DFT results

Mn2CoPt2Pd3 (Amm2), at 10 GPa / DFT (PBEsol) / average volume per atom 13.2 Å³/atom
Cu2GeSe3 (Cc), -0.5% uniaxial deformation along [100] / hybrid DFT (HSE06) / calculated energy gap 0.45 eV; vs experiment: unstrained Cu2GeSe3 (Cc): band gap 0.81 eV (300 K, optical absorption edge)
ordered Mo2.5W0.5Ru2 (P4/mmm) / DFT (r2SCAN) / mass per unit volume 11.80 g/cm³ / average nearest-neighbor distance 2.670 Å / cell length a 3.207 Å / c-axis lattice parameter 14.61 Å / average Mo-site bond length (8 nearest neighbors) 2.699 Å
TiTaRe3 (Fmm2), biaxially strained by -1.2% in the (001) plane / mBEEF / D(E) averaged from about 0.2 eV below to about 0.2 eV above EF 0.605 states/eV per atom